Computed values

ordered Ge<sub>0.5</sub>Si<sub>0.5</sub>O<sub>2</sub> in No. 5 / PBE+D3(BJ) (remark: doubtful) / directional harmonic mean hole mass ⟨1/m<sub>h</sub>*⟩⁻¹ 5.946 m0
WO3 in Pm-3m / DFT (PBEsol) / unit-cell edge length a 3.808 Å / calculated density 6.970 g/cm³ / average nearest-neighbor distance 1.904 Å / avg. distance from W to its 6 NNs 1.904 Å; vs experimental value: a = 3.772 Å (powder); WO3 (P21/c): density = 7.16 g/cm³ (specific gravity)
ReSTe in No. 186 / DFT (PBE) / DOS within ~0.2 eV of E<sub>F</sub> 0.768 states/eV per atom
CuPt-ordered Ga<sub>0.5</sub>Al<sub>0.5</sub>As in No. 160, substitutional selenium on the arsenic site (Se<sub>As</sub>) (next to 1 Al and 3 Ga), 1 in 14 / DFT (PBE) / unit-cell edge length a 4.083 Å / unit-cell parameter c 20.00 Å / avg. dopant–NN distance (4 neighbors) 2.590 Å / atomic volume change ΔΩ/Ω<sub>0</sub> 1.186 %
rock-salt SiC / DFT-LDA / E<sub>f</sub> 0.4 eV/atom; vs experimental value: SiC (β, cubic, F-43m): formation enthalpy = -65.3 kJ/mol (298 K)
ZnCr2O4 in I41/amd, neutral O interstitial, 28-atom cell / r2SCAN meta-GGA / net spin magnetic moment per cell 0.000 μ_B / maximum site-projected spin moment 2.834 μ_B
WGeSi in I4mm, (110) surface, 4.6 Å film / PET-MAD-S 1.6 (machine-learned potential) / specific surface energy 1.9 J m⁻²
YVRu<sub>2</sub> in No. 123, (110) surface, 8.7 Å film / DFT (PBE) / E<sub>vac</sub> − E<sub>F</sub> 3.7 eV
chalcopyrite LiGaTe2 in I-42d / r2SCAN meta-GGA / largest normal-mode wavenumber at the simulation cell's Brillouin-zone center 310.7 cm⁻¹
Sn<sub>2</sub>GeSi<sub>9</sub> in No. 8 / DFT (PBEsol) (remark: doubtful) / static dielectric constant κ 15
rutile-type SiO<sub>2</sub>, (100) surface, 10.6 Å film / HSE06@PBE / ionization potential (IP) 10.0 eV; vs experimental value: SiO2 (amorphous): ionisation energy = 9.4 eV
Ni<sub>2</sub>CuInSb in No. 156, neutral interstitial carbon (C<sub>i</sub>), 30-atom cell / DFT-LDA / DOS within ~0.4 eV of E<sub>F</sub> 0.362 states/eV per atom